Calculated properties

RuPdAl2 (P4/mmm) was studied in SevenNet-0 (machine-learned potential), where its elastic stiffness c44 equals 58.99 GPa, its ν (Hill average) equals 0.370, its longitudinal wave velocity of the polycrystalline aggregate equals 5.553 km s⁻¹, its v_t (polycrystal) equals 2.524 km s⁻¹ and its θ_D from elastic constants equals 351.7 K.
InGaAlAs3 (P3m1) was studied in GFN1-xTB (tight binding), where its elastic stiffness c44 equals 13.93 GPa, its ν (Hill average) equals 0.361, its Vickers hardness H_V from an empirical formula equals 2.789 GPa, its longitudinal wave velocity of the polycrystalline aggregate equals 4.094 km s⁻¹, its v_t (polycrystal) equals 1.909 km s⁻¹ and its θ_D from elastic constants equals 222.4 K.
Cd2PbGeO6 (R3) was studied in PET-OMat-S (machine-learned potential), where its elastic stiffness c44 equals 54.06 GPa.
Within PET-OMat-S (machine-learned potential), GaAl2P2Sb (P3m1) is found to have an elastic stiffness c44 of 29.19 GPa, a ν (Hill average) of 0.271, a Vickers hardness H_V from an empirical formula of 5.111 GPa, a longitudinal wave velocity of the polycrystalline aggregate of 5.486 km s⁻¹, a v_t (polycrystal) of 3.074 km s⁻¹ and a θ_D from elastic constants of 354.4 K.
Within PET-OMAD-S (machine-learned potential), Ge3Sn (P-4m2) is found to have an elastic stiffness c44 of 36.06 GPa, a ν (Hill average) of 0.278, a Vickers hardness H_V from an empirical formula of 4.315 GPa, a longitudinal wave velocity of the polycrystalline aggregate of 4.131 km s⁻¹, a v_t (polycrystal) of 2.289 km s⁻¹ and a θ_D from elastic constants of 257.5 K.
ordered In0.5Al0.5Sb (P3m1) was studied in CHGNet 0.3.0 (machine-learned potential), where its elastic stiffness c44 equals 1.57 GPa, its ν (Hill average) equals 0.460, its Vickers hardness H_V from an empirical formula equals 0.378 GPa, its longitudinal wave velocity of the polycrystalline aggregate equals 2.642 km s⁻¹, its v_t (polycrystal) equals 0.721 km s⁻¹ and its θ_D from elastic constants equals 76.18 K.
Cr3Fe3Bi2 (P-6m2) was studied in MACE-MPA-0 (machine-learned potential), where its elastic stiffness c44 equals 32.07 GPa.
Within PET-OMat-S (machine-learned potential), Y2Sc3N5 (R-3m) is found to have an elastic stiffness c44 of 130.6 GPa, a ν (Hill average) of 0.199, a longitudinal wave velocity of the polycrystalline aggregate of 8.391 km s⁻¹, a v_t (polycrystal) of 5.146 km s⁻¹ and a θ_D from elastic constants of 723.2 K.
Within PET-OMAD-S (machine-learned potential), TiSiC2 (R3m) is found to have an elastic stiffness c44 of 35.50 GPa.
FeNi5 (P-3m1) was studied in PET-OMat-S (machine-learned potential), where its elastic stiffness c44 equals 78.80 GPa.
Within DFT (PBEsol), wurtzite InN (remark: doubtful) is found to have an elastic stiffness c44 of 46.80 GPa, a ν (Hill average) of 0.327, a Vickers hardness H_V from an empirical formula of 7.971 GPa, a longitudinal wave velocity of the polycrystalline aggregate of 5.457 km s⁻¹, a v_t (polycrystal) of 2.766 km s⁻¹ and a θ_D from elastic constants of 370.2 K. In experiments on it, the Vickers hardness is 11.2 GPa and the Debye temperature is 660 K (calorimetric, fit over narrow temperature range, heat capacity Debye fit). In experiments on InN (P63mc), the C44 is 55 GPa (film, grazing-incidence inelastic x-ray scattering).
Within DFT (PBEsol), K4PtNiH4 (P4/mmm) is found to have an elastic stiffness c44 of 7.44 GPa.
ordered MnSe0.5Te0.5 (P3m1) was studied in PET-OMat-S (machine-learned potential) (remark: not the ground state), where its elastic stiffness c44 equals 10.72 GPa, its ν (Hill average) equals 0.353, its longitudinal wave velocity of the polycrystalline aggregate equals 3.344 km s⁻¹, its v_t (polycrystal) equals 1.593 km s⁻¹ and its θ_D from elastic constants equals 173.8 K.
ordered MgSe0.8Te0.2 (I-4m2) was studied in PET-OMAD-S (machine-learned potential), where its elastic stiffness c44 equals 17.69 GPa, its ν (Hill average) equals 0.366, its longitudinal wave velocity of the polycrystalline aggregate equals 4.203 km s⁻¹, its v_t (polycrystal) equals 1.932 km s⁻¹ and its θ_D from elastic constants equals 214.8 K.
Within MACE-MPA-0 (machine-learned potential), Fe3Ag3Sb2 (P4mm) is found to have an elastic stiffness c44 of 14.40 GPa.
Hg6S3SeTe2 (P3m1) was studied in Stillinger-Weber (force field), where its elastic stiffness c44 equals 16.99 GPa.